{"compound": "CdZn5Se6", "space_group": "R3m", "system": "lattice parameters set to CdZn5S6 values", "method": "DFT-r2SCAN", "calculated band gap [eV]": 1.90, "measured": "unstrained CdZn5Se6 (alloy, F-43m): band gap 2.43 eV (295 K, free-exciton photoluminescence)"}
{"compound": "AlB2-type ScZn2", "method": "PET-MAD-S 1.6 (machine-learned potential)", "remark": "without LO-TO splitting", "highest zone-center phonon [cm⁻¹]": 214}
{"compound": "Pb2CdSn2S5", "space_group": "R-3m", "method": "PET-OMat-S (machine-learned potential)", "shear modulus (Hill average) [GPa]": 8.88, "Young's modulus (Hill average) [GPa]": 25.29, "elastic constant C11 [GPa]": 68.22, "elastic constant C12 [GPa]": 52.60, "elastic constant C13 [GPa]": 44.01, "elastic constant C33 [GPa]": 80.01}
{"compound": "Ba2ScFeO6", "space_group": "Fm-3m", "method": "r2SCAN-L", "remark": "not the ground state", "largest spin moment on one atom [μB]": 2.247}
{"compound": "Hf2ZrCN2", "space_group": "I4mm", "method": "DFT-r2SCAN", "lattice constant a [Å]": 3.234, "lattice constant c [Å]": 13.83, "density [g/cm³]": 11.21, "mean distance to the nearest neighbour [Å]": 2.269}
{"compound": "Sr3LaFe4C4", "space_group": "I4mm", "method": "optB86b-vdW+U", "density of states within about 0.4 eV of the Fermi level [states/eV per atom]": 0.796}
{"compound": "ordered ReSTe0.25Se0.75", "space_group": "R3m", "method": "HISS", "calculated band gap [eV]": 0.73}
{"compound": "Nb4TiCN4", "space_group": "P-6m2", "method": "DFT-HSE06", "lowest optical phonon at the zone centre (negative if imaginary) [cm⁻¹]": 94.30}